{"formula": "La3MoO7", "sg": "Pmn2_1", "xc": "r2SCAN+U", "volume [Å^3/atom]": 14.9}
{"formula": "CaGeTe2", "sg": "Pm", "xc": "r2SCAN+rVV10", "compression modulus [GPa]": 35}
{"formula": "defect chalcopyrite cadmium gallium telluride", "sg": "I-4", "xc": "G0W0 with spin-orbit coupling", "calculated E_gap [eV]": 1.91}
{"formula": "GeTe", "sg": "Pnma", "case": "(001) surface", "xc": "r2SCAN+rVV10", "γ_surf [J/m^2]": 0.34}
{"formula": "SrPd2Ge2", "sg": "I4/mmm", "xc": "DFT (PBEsol)", "electrical resistivity at 300 K [uOhm cm]": 29.6}
{"formula": "K2MnSe2", "sg": "Ibam", "xc": "r2SCAN+rVV10", "calculated density [g cm⁻³]": 3.29, "energy above the convex hull of competing phases [meV atom⁻¹]": -37, "cohesive energy Ec [eV per atom]": 3.43}
{"formula": "Ti4MoRe5 (103)", "sg": "P4/mmm", "xc": "r2SCAN meta-GGA", "electron work function [eV]": 4.20}
{"formula": "CaFe2O4-type NaRu2O4 (001)", "xc": "r2SCAN meta-GGA", "γ_surf [J/m^2]": 1.16}
{"formula": "ZnInAsTe", "sg": "R3m", "xc": "r2SCAN+rVV10", "κL along a at 300 K (BTE, r2SCAN) [W/(m K)]": 13.13, "lattice contribution to the thermal conductivity along b at 300 K (Boltzmann transport, r2SCAN meta-GGA) [W/(m K)]": 13.13, "c-axis κ_lat at 300 K from first-principles Boltzmann transport (r²SCAN) [W/(m K)]": 10.51, "thermal-conductivity-weighted median phonon mean free path at 300 K from r2SCAN BTE calculations [nm]": 193.2, "mean κ_lat at 300 K with no phonon–isotope scattering (r2SCAN phonon BTE) [W/(m K)]": 12.45, "fractional four-phonon contribution to the inverse lifetime of heat-carrying phonons at 300 K from Boltzmann transport theory at the r2SCAN level [%]": 15.4}
{"formula": "cubic perovskite BZO", "xc": "r2SCAN+rVV10", "enthalpy of formation [eV per atom]": -3.67, "expt.": "formation enthalpy -1779 kJ/mol, or -3.688 eV/atom (cubic perovskite, powder, 298.15 K, bomb calorimetry)"}
{"formula": "PdAg5 (131)", "sg": "Cmmm", "xc": "r2SCAN meta-GGA", "electron work function [eV]": 4.50}
{"formula": "SrV2O5", "sg": "Pmmn", "xc": "r2SCAN meta-GGA", "calculated E_gap [eV]": 1.15}
{"formula": "CuInF6", "sg": "R-3", "xc": "r2SCAN+U", "calculated density [g cm⁻³]": 4.88, "energy above the convex hull of competing phases [meV atom⁻¹]": 3}
{"formula": "ZnCrF5 (110)", "sg": "C2/c", "xc": "r2SCAN+U", "γ_surf [J/m^2]": 0.51}
{"formula": "TlPb2Se3", "sg": "Immm", "xc": "r2SCAN+rVV10", "current spin polarization (I_maj − I_min)/(I_maj + I_min) [%]": 0.00, "r.m.s. velocity on the Fermi surface [10⁵ m/s]": 5.89, "minimum plasma frequency over all directions [eV]": 2.54, "resistivity–MFP product [10⁻¹⁶ Ω m²]": 33.9, "resistivity times electron mean free path along the axis where the product is smallest [10⁻¹⁶ Ω m²]": 23.4, "resistivity–mean free path product along the least favorable axis [10⁻¹⁶ Ω m²]": 44.3}
{"formula": "Y12Fe5C15", "sg": "P-62m", "xc": "r2SCAN meta-GGA", "maximum atomic magnetic moment μ_max [μ_B]": 1.46, "magnetization [T]": 0.00, "absolute DOS spin polarization at EF [%]": 0.00, "ferromagnetic stabilization energy relative to the lowest competing magnetic order [meV per magnetic atom]": -22}
{"formula": "YNiAg", "sg": "Cmcm", "xc": "r2SCAN meta-GGA", "compression modulus [GPa]": 88}
{"formula": "Dy3CrO6", "sg": "R-3", "xc": "r2SCAN meta-GGA", "remark": "4f moments left out; the magnetic order is undecided", "magnetic moment per atom [μB per atom]": 0.00}
{"formula": "spinel MgSc2Se4", "sg": "Fd-3m", "xc": "r2SCAN meta-GGA", "volume [Å^3/atom]": 24.9}
{"formula": "lithium metaarsenate", "sg": "C2/c", "xc": "r2SCAN meta-GGA", "enthalpy of formation [eV per atom]": -1.69}
{"formula": "Hf2W3Re2", "sg": "I4/mmm", "case": "spin-orbit: if heavy", "xc": "the Boltzmann equation for a metal (r2SCAN, scaled by Ziman's formula, with PBEsol's spin-orbit correction)", "phonon contribution to the resistivity at 77 K from Ziman's formula with the r2SCAN functional and any spin-orbit coupling (SOC) correction [uOhm cm]": 1.84}
{"formula": "dysprosium aluminate perovskite", "xc": "r2SCAN+rVV10", "wavenumber of the softest optical phonon [cm⁻¹]": 102, "max. Gamma-point phonon frequency (incl. LO/TO splitting) [cm⁻¹]": 766, "total bandwidth of hyperbolic dispersion [cm⁻¹]": 154, "frequency of the softest polar mode [cm⁻¹]": 131}
{"formula": "CaAl2Sb2O7", "sg": "R32", "xc": "HSE06 hybrid DFT", "magnetic moment per atom [μB per atom]": 0.00}
{"formula": "CuZnAlTe3", "sg": "Cm", "xc": "r2SCAN+rVV10", "shear modulus G [GPa]": 26, "Young's modulus of elasticity [GPa]": 68}
{"formula": "Al5As3Se3", "sg": "Pmm2", "xc": "r2SCAN meta-GGA", "strongest IR peak position [cm⁻¹]": 360, "integrated molar absorption coefficient of the strongest IR line [km/mol per formula unit]": 789, "total IR intensity per unit volume [km/mol per Å³]": 14.76, "fraction of the total IR intensity in the strongest line [%]": 20, "highest zone-centre vibrational wavenumber excluding the longitudinal-optical (LO) shift [cm⁻¹]": 425}
{"formula": "Ca3CdO4", "sg": "Pm-3m", "case": "(110) surface", "xc": "r2SCAN meta-GGA", "γ_surf [J/m^2]": 1.14}
{"formula": "Cu2HgSnSe2S2", "sg": "C2", "xc": "HSE06 hybrid DFT", "calculated smallest valence-to-conduction band separation at the same k-point [eV]": 0.44}
{"formula": "β-germanium diselenide", "xc": "r2SCAN+D4", "compression modulus [GPa]": 13}
{"formula": "In4Sb3P", "sg": "Pmm2", "xc": "HSE06 hybrid DFT", "magnetic moment per atom [μB per atom]": 0.00}
{"formula": "ordered Rb1.5Na0.5RuO4", "sg": "P-3m1", "xc": "r2SCAN meta-GGA", "maximum atomic magnetic moment μ_max [μ_B]": 0.78, "magnetization [T]": 0.00, "ferromagnetic stabilization energy relative to the lowest competing magnetic order [meV per magnetic atom]": -5}
{"formula": "gamma2-AuZn3", "xc": "r2SCAN meta-GGA", "magnetic moment per atom [μB per atom]": 0.00}
{"formula": "W2MoMn3B4", "sg": "Amm2", "case": "j: 1.0, double counting: fixed, bands: r2scan, kelvin: 600", "xc": "r2SCAN+DMFT at 600 K with J = 1 eV and a fixed double counting", "change in resistivity ρ on lowering the assumed scattering rate from Γ to Γ/10 [%]": 3, "DMFT power factor in the paramagnetic state at 600 K [μW/(cm K²)]": 0.4, "paramagnetic-state electron thermal conductivity at 600 K from dynamical mean-field theory [W/(m K)]": 9.9}